Computed values

* Mo2 Nb1 Si4 V1 [Pmm2, #25]: DFT-r2SCAN crystallographic density Dx 6.337 g/cc, average nearest-neighbor distance 2.524 Å, lattice parameter along the a axis 3.167 Å, unit-cell edge length b 7.439 Å, lattice parameter c 4.984 Å, average distance from the Nb site to its 12 nearest neighbors 2.811 Å
* B4 Co2 La1 Ru2 Y1 [C222, #21]: DFT-r2SCAN longest Co–neighbour distance in the first coordination sphere 2.051 Å
* Rh3 Sb1 Zn2 [P-3m1, #164]: DFT (LDA) electronic DOS in a window of about ±0.2 eV centered on the Fermi energy 0.536 states/eV per atom
* Cu2ZnSnS4 [I-4], +3% uniaxial strain along [001]: DFT-r2SCAN (remark: without LO-TO splitting) ω_max(Γ) 342 cm⁻¹ [observed: unstrained Cu2ZnSnS4 (I-4): highest zone-centre phonon 352 cm⁻¹ (single crystal, polarised Raman scattering)]
* w-BN [P63mc], -0.5% biaxial strain in the (11-20) plane: non-SCC DFTB (tight binding) mean atomic volume 6.3 Å³/atom [observed: unstrained BN (F-43m): volume 5.91 Å³/atom (diffraction)]
* Na2AgBi [Cmcm]: DFT-HSE06 calculated band gap Eg 0.82 eV
* Nb1 S1 Te1 [P2/m, #10]: rSCAN (remark: doubtful: it includes the strain energy of another functional's geometry) ΔE_mix vs. P-3m1 NbTe2 and P-3m1 NbS2 -8.019 meV atom⁻¹
* Co8 Lu1 Yb3 [P-4m2, #115]: DFT-PBEsol ΔEf -0.15 eV atom⁻¹
* ScGaAl2N4 [Pmm2]: DFT-HSE06 calculated minimum direct band gap 3.827 eV
* Zr6PtIn [Pm-3]: PET-MAD-S 1.6 (machine-learned potential) K0 99 GPa
* CuInSn [P21/m]: DFT-HSE06 electronic DOS in a window of about ±0.2 eV centered on the Fermi energy 0.245 states/eV per atom
* Sc1 Ta3 Zr2 [P-62m, #189]: DFT-HSE06 electronic DOS in a window of about ±0.2 eV centered on the Fermi energy 0.901 states/eV per atom
* Zr2Ti3Ir [R-3m]: DFT-r2SCAN ΔEf -0.49 eV atom⁻¹
* Au1 La1 Zn1 [P-6m2, #187]: DFT-PBEsol (remark: without LO-TO splitting) ω_max(Γ) 170 cm⁻¹
* dithallium selenide (Tl2Se) [P-3m1, #164], in the In2Se lattice: DFT-r2SCAN average nearest-neighbor distance 2.925 Å, average distance from the Tl site to its 6 nearest neighbors 3.076 Å
* CaMgO2 [Pmmn], +1.6% biaxial strain in the (001) plane: r²SCAN+D3(BJ)-ATM (remark: without LO-TO splitting) ω_max(Γ) 542 cm⁻¹
* Ge1 H6 Rb2 Si1 [Pm, #6]: SCAN+rVV10 mean atomic volume 17.8 Å³/atom
* Co1 Li2 O4 Sn1 [P2/m, #10]: DFT-PBEsol highest zone-center phonon frequency of the computed cell 554.8 cm⁻¹, largest on-site spin moment 2.524 μB
* dihafnium sulfide (Hf2S) [P63/mmc, #194], +2.4% axial strain in the [11-20] direction: DFT-HSE06 (remark: without LO-TO splitting) ω_max(Γ) 322 cm⁻¹
* Li1 Pt1 Sn1 Y1 [F-43m, #216]: DFT-PBEsol mean atomic volume 18.3 Å³/atom
* Mo1 Pt2 [Immm, #71], biaxial ε∥ = +0.8%, (100) plane: DFT-r2SCAN mean atomic volume 15.3 Å³/atom [observed: unstrained Mo1 Pt2 (Immm): volume 14.77 Å³/atom (diffraction)]
* CoPd2Si6 [P-3m1], on the lattice of CoNi2Si6: DFT-HSE06 calculated band gap Eg 0.00 eV
* Pd1 Pt1 Sc1 Zn1 [I-4m2, #119]: SCAN+rVV10 ΔEf -1.01 eV atom⁻¹
* Be2 Cd3 S1 Te4 [Imm2, #44], pressure: 4 GPa: DFT-r2SCAN mean atomic volume 25.6 Å³/atom